{"compound": "Ru3Sn7", "space_group": "Im-3m, No. 229", "method": "rev-vdW-DF2", "lattice parameter a [Å]": 9.423, "experiment": "a = 9.351 Å (Ir3Sn7 type (D8f))"}
{"compound": "ZrCl4", "space_group": "P2/c, No. 13", "method": "vdW-DF2", "calculated lowest direct bandgap [eV]": 3.46}
{"compound": "kesterite Cu2ZnGeS4", "space_group": "I-4, No. 82", "method": "B3LYP", "V/N [Å3/atom]": 20}
{"compound": "β-GaS", "space_group": "P63/mmc", "system": "on the r2SCAN+rVV10 structure", "method": "G0W0@r2SCAN", "calculated lowest direct bandgap [eV]": 3.13, "experiment": "smallest direct gap 2.8 eV (298 K, approximate one-photon absorption edge)"}
{"compound": "C15 TaV2", "method": "BEEF-vdW", "formation energy from the elements [eV atom⁻¹]": -0.1}
{"compound": "Ba2GaSe4", "space_group": "P21/c, No. 14", "system": "on the r2SCAN+rVV10 structure", "method": "G0W0@r2SCAN", "calculated band gap [eV]": 2.5, "experiment": "band gap 1.63 eV (UV/vis/NIR diffuse reflectance)"}
{"compound": "CeB6", "space_group": "Pm-3m, No. 221", "method": "HSEsol", "formation energy from the elements [eV atom⁻¹]": -0.6, "experiment": "formation enthalpy -81 kcal/mol, or -0.502 eV/atom (298 K)"}
{"compound": "hexagonal TaB2", "method": "vdW-DF-cx", "elastic stiffness c33 [GPa]": 456, "elastic stiffness c44 [GPa]": 219, "elastic stiffness c66 [GPa]": 231}
{"compound": "gamma-Ge3N4", "space_group": "Fd-3m, No. 227", "method": "vdW-DF3-opt2", "isotropic modulus of rigidity [GPa]": 163, "isotropic Young's modulus [GPa]": 393, "isotropic transverse contraction ratio": 0.203, "elastic stiffness c11 [GPa]": 361, "elastic stiffness c12 [GPa]": 151, "elastic stiffness c13 [GPa]": 151, "experiment": "shear modulus 141 GPa (γ, spinel, nanoindentation)"}
{"compound": "BaMn2As2", "space_group": "I4/mmm, No. 139", "method": "optB86b-vdW", "remark": "in its own antiferromagnetic order", "magnetic moment per atom [μ_B/atom]": 0.0}
{"compound": "ThO2", "space_group": "Fm-3m", "method": "r2SCAN+rVV10", "lattice parameter a [Å]": 5.587, "experiment": "a = 5.6 Å (fluorite, 298 K)"}
{"compound": "CaC2-type LuC2", "method": "OFR2", "lattice parameter a [Å]": 3.531, "unit cell dimension c [Å]": 6.006, "experiment": "a = 3.563, c = 5.964 Å (diffraction)"}
{"compound": "half-Heusler LiZnN", "system": "on the r2SCAN structure", "method": "LAK", "calculated lowest direct bandgap [eV]": 1.42, "experiment": "band gap 1.98 eV (photoacoustic spectroscopy)"}
{"compound": "inverse spinel CoFe2O4", "space_group": "Imma, No. 74", "method": "PBE+U", "bulk modulus B_0 [GPa]": 170, "experiment": "CoFe2O4 (inverse spinel, Fd-3m): bulk modulus 179.4 GPa (298 K, reciprocal of compressibility)"}
{"compound": "bcc V", "method": "BEEF-vdW", "isotropic modulus of rigidity [GPa]": 33.4, "isotropic Young's modulus [GPa]": 94.5, "isotropic transverse contraction ratio": 0.414, "elastic stiffness c11 [GPa]": 264, "elastic stiffness c12 [GPa]": 142, "elastic stiffness c13 [GPa]": 142, "experiment": "shear modulus 47.1 GPa, Young's modulus 128 GPa (293 K), Poisson's ratio 0.37 (bcc, polycrystal, powder-sintered, textured), C11 229 GPa (single crystal, 300 K), C12 120 GPa (single crystal, 298 K)"}
{"compound": "NZP-type RbTi2(PO4)3", "method": "DFT (LDA)", "formation energy from the elements [eV atom⁻¹]": -2.9}